| crystal | symmetry | system | measured | theory | remark | result |
|---|---|---|---|---|---|---|
| Sc5GaN6 | No. 187 | - | - | PET-OMat-S (machine-learned potential) | without LO-TO splitting | highest-frequency Γ mode without LO–TO splitting 656 cm⁻¹ |
| CoCuMn2Ge2 | No. 187 | -0.8% uniaxial strain along [1-100] | - | PBE | - | cell volume per atom 12.8 Å3/atom |
| TiHfO4 | No. 11 | +2.4% biaxial strain in the (010) plane | unstrained TiHfO4 (Pbcn): density = 7.21 g/cm³ | PBE | - | a-axis length 6.237 Å; length of lattice vector b 3.585 Å; c-axis lattice parameter 7.093 Å; density 6.548 g cm⁻³; mean NN distance 1.921 Å; shortest Ti–neighbor distance in the first coordination shell 1.757 Å |
| Al4Se3S | P3m1 | - | - | HSE06 | - | calculated lowest direct bandgap 3.159 eV |
| TiFe2PbO6 | No. 146 | on the lattice of BaFe2TiO6 | - | TPSS | - | calculated Eg 0.90 eV |
| In2AlAs2Sb | Imm2 | +1.5% shear strain between [010] and [001] | - | PBE | - | energy difference ΔE with respect to the unstrained lattice 0.690 meV atom⁻¹; τ_shear 0.511 GPa |
| SiO2 | No. 74 | +1.6% biaxial strain in the (100) plane | unstrained SiO2 (P3221): volume = 12.57 Å³/atom (diffraction) | non-SCC DFTB (tight binding) | - | cell volume per atom 18.2 Å3/atom |
| SnGeSeTe | - | sheet | - | WC | doubtful | electron affinity 4.16 eV |
| AlGa2N2As | I-4m2 | - | - | RPBE+D3 | - | calculated Eg 0.00 eV |
| Ni3PdFe2Mn2 | No. 47 | - | - | MACE-MPA-0 (machine-learned potential) | - | cell volume per atom 12.4 Å3/atom |
| BeSO4 | No. 216 | - | BeSO4 (I-4): volume = 11.59 Å³/atom (diffraction) | r²SCAN | - | cell volume per atom 14.7 Å3/atom |
| SnZrSe2S2 | - | freestanding sheet | - | PBE | doubtful | electron work function 6.00 eV |
| cubic TiPbO3 | No. 221 | - | - | PBEsol | - | calculated Eg 1.60 eV |
| Pt2Mo-type Ni2V | - | - | - | LDA | - | average DOS within approximately ±0.2 eV of the Fermi level 0.868 states/eV per atom; Fermi-surface average of vF 3.454 10⁵ m/s |
| In3BN4 | No. 156 | - | - | LAK | - | calculated lowest direct bandgap 0.512 eV |
| CdSnP2 | R3m | -1.6% uniaxial strain along [1-100] | - | PBE+D3(BJ) | - | average DOS within approximately ±0.2 eV of the Fermi level 0.123 states/eV per atom |
| Al9Co3Sm2 | No. 63 | - | - | PBE | - | cell volume per atom 16.2 Å3/atom |
| AuCrK2F8 | No. 71 | - | - | r²SCAN | - | highest spin moment of any atom 2.910 Bohr magnetons |
| SnGeS4 | P3m1 | - | - | PBE | doubtful: it includes the strain energy of another functional's geometry | ΔEf -0.21 eV/atom |
| anatase-type SnO2 | - | +2.4% biaxial strain in the (001) plane, other dimensions held | unstrained SnO2 (P42/mnm): band gap = 3.6 eV (bulk) | HSE06@PBE | - | calculated lowest direct bandgap 3.244 eV |
| Mn2SeTe | No. 187 | +1.6% biaxial strain in the (0001) plane | - | r²SCAN | - | highest spin moment of any atom 4.270 Bohr magnetons |
| MoZrC2 | No. 123 | - | - | MACE-MPA-0 (machine-learned potential) | without LO-TO splitting | highest-frequency Γ mode without LO–TO splitting 570 cm⁻¹ |
| AuLa2O4 | No. 139 | - | - | WC | doubtful | average DOS within approximately ±0.2 eV of the Fermi level 0.064 states/eV per atom |
| Pb2ZrHfBa4O12 | No. 123 | - | - | SevenNet-0 (machine-learned potential) | - | ΔEf -2.53 eV/atom |